Calculated properties

PBE+D3 gives hexagonal Ti$_2$Ga (space group P6$_3$/mmc, hexagonal) a spin moment of Ti of 0.00 μB. PBE0 gives trigonal Zn$_3$In$_2$S$_6$ (space group P3m1, trigonal) a volume of 21.7 Å³/atom. Measurements on it find a volume of 22.29 Å³/atom (diffraction). DFT (PBE) predicts that AuTeI (space group P21/c) has an energy of formation of -0.14 eV/atom. RPBE gives hexagonal BaMnO$_3$ (space group P6$_3$mc, hexagonal) (remark: the highest of several in any direction) a LO phonon at Γ of 634 cm⁻¹. vdW-DF3-opt2 predicts that tetragonal Co$_2$B (space group I4/mcm, tetragonal) has a volume of 8.6 Å³/atom. In experiments on it, the volume is 8.85 Å³/atom (diffraction). r2SCAN+D3 predicts that rhombohedral RbClO$_3$ (space group R3m, rhombohedral) has an energy of formation of -0.86 eV/atom. Measurements on it find a formation enthalpy of -392.4 kJ/mol (298 K). optB88-vdW gives cubic GdPd$_3$ (space group Pm-3m, cubic) a lattice constant a of 4.139 Å. Experiment gives GdPd3 (Pm-3m) a = 4.08 Å (diffraction). r2SCAN-L predicts that sulvanite Cu3NbSe4 (space group P-43m) has a lattice constant a of 5.676 Å. As measured, it has a = 5.654 Å (powder). r2SCAN+rVV10 gives eta-TiNi3 (space group P63/mmc) an energy of formation of -0.47 eV/atom. Experiment gives it a formation enthalpy of -33.5 kcal/mol (hexagonal, 298 K). r2SCAN+D3 predicts that delafossite AgGaO$_2$ (space group R-3m, rhombohedral) has an elastic constant C33 of 463 GPa, an elastic constant C44 of 12.5 GPa and an elastic constant C66 of 85.4 GPa. DFT (PBEsol) gives C14 ScFe$_2$ (space group P6$_3$/mmc, hexagonal) an energy of formation of -0.26 eV/atom. r2SCAN0 gives BaGd2ZnO5 (space group Pnma) a lattice constant a of 12.433 Å, a lattice constant b of 5.748 Å and a lattice constant c of 7.133 Å. In the lab, it shows a = 12.494, b = 5.774, c = 7.157 Å (powder X-ray Rietveld refinement, on the paper's own axes).